Crystal	Space group	Theory	B_0 [GPa]	observed
CrV3O6	P1	r²SCAN+U	223	-
MnAl₃	#2	DFT-r2SCAN	83	-
LaAlTeO₆	#163	DFT-r2SCAN	150	-
hR24-WB₃	-	r²SCAN+rVV10	304	-
ZnAl	#166	DFT-r2SCAN	90	-
Li2PdSn	F-43m	DFT-r2SCAN	72	-
HoCoC	P42/mmc	DFT-r2SCAN	141	-
In₂ThSe₃	#11	r²SCAN+rVV10	22	-
mullite-type Bi₂Ga₄O₉	-	r²SCAN+rVV10	108	bulk modulus = 102 GPa (synchrotron powder XRD in diamond anvil cell)
YIn₃Se₆	#146	DFT-r2SCAN	65	-
IrAl₅	#140	DFT-r2SCAN	119	-
Hf₅BN₄	#87	r²SCAN+rVV10	260	-
FeNi₅	#12	DFT-r2SCAN	212	-
La₂AlGe₂	#15	r²SCAN+rVV10	73	-
MnCo₅Ga₄	#12	DFT-r2SCAN	166	-
CrVO₄-III	-	r²SCAN+rVV10	111	bulk modulus = 63 GPa (orthorhombic CrVO4-type (phase III), 300 K, high-pressure powder XRD)
ZnAl₂Te₄	#82	r²SCAN+rVV10	37	-
HfZr3O8	P1	DFT-r2SCAN	210	-
CdIn₂GeN₄	#121	r²SCAN+rVV10	154	-
Cd₇Pb₂	#166	DFT-r2SCAN	49	-
InSbSe	P-3m1	r²SCAN+rVV10	25	-
ThNi₂Al₃	#191	DFT-r2SCAN	132	-
Zr₂CdIn	#65	DFT-r2SCAN	99	-
Y6C2N	C2/m	r²SCAN+rVV10	71	-
WRh₃	#194	DFT-r2SCAN	312	-
NdNi4Cu	Cmmm	DFT-r2SCAN	146	-
Er₄GeTe₃	#65	r²SCAN+rVV10	71	-
La2SbH3	C2/m	DFT-r2SCAN	60	-
Na2GeO3	Cmc21	r²SCAN+rVV10	63	-
HfPd₅	#12	r²SCAN+rVV10	197	-
MgIn2SnAs4	I-42m	DFT-r2SCAN	55	-
Sc₂GeS	#166	DFT-r2SCAN	85	-